Cs2KMnF6 (space group Fm-3m) / revPBE / cell volume per atom: 21 Å3/atom
cubic NaClO3 / vdW-DF-cx / cell volume per atom: 14 Å3/atom [experiment: volume = 14.24 Å³/atom (diffraction)]